Computed values

tetragonal AuCsC2 in P4/mmm; r²SCAN shifted to the HSE06 gap; refractive index at 589 nm (across c): 1.74; refractive index at 589 nm (along c): 2.62
Fe2O3 in Pna21; r²SCAN+U shifted to the HSE06 gap; refractive index at 589 nm (along a): 2.42; refractive index at 589 nm (along b): 2.39; refractive index at 589 nm (along c): 2.38; vs lab value: Fe2O3 (R-3c): refractive index = 2.78 (at 671 nm, along c); Fe2O3 (hematite, R-3c): refractive index = 3.01 (at 671 nm, in the basal plane)
orthorhombic AlBiSe3 in Ama2; r²SCAN shifted to the HSE06 gap with spin–orbit coupling; refractive index at 589 nm (along a): 4.02; refractive index at 589 nm (along b): 3.80; refractive index at 589 nm (along c): 3.84
monoclinic BeZnS2 in Cm; r²SCAN shifted to the HSE06 gap; refractive index at 589 nm (along b): 2.30; refractive index at 589 nm (at 26° from a): 2.32; refractive index at 589 nm (at 53° from c): 2.34
K3TlFe2Cl9 in Cm; r²SCAN+U+rVV10 shifted to the HSE06 gap; refractive index at 589 nm (along b): 2.32; refractive index at 589 nm (along a): 2.39; refractive index at 589 nm (along c): 2.61
rhombohedral InLaBa3Se6 in R-3c; r²SCAN+rVV10 shifted to the HSE06 gap; refractive index at 589 nm (across c): 2.67; refractive index at 589 nm (along c): 2.77
orthorhombic silver bismuth selenide (AgBiSe2) in Fdd2; r²SCAN+rVV10 shifted to the HSE06 gap; refractive index at 589 nm (along a): 4.99; refractive index at 589 nm (along b): 5.30; refractive index at 589 nm (along c): 4.95
orthorhombic C6H8MnN8O4 in Pnnm; r²SCAN+rVV10 shifted to the HSE06 gap; refractive index at 589 nm (along a): 1.74; refractive index at 589 nm (along b): 1.66; refractive index at 589 nm (along c): 1.49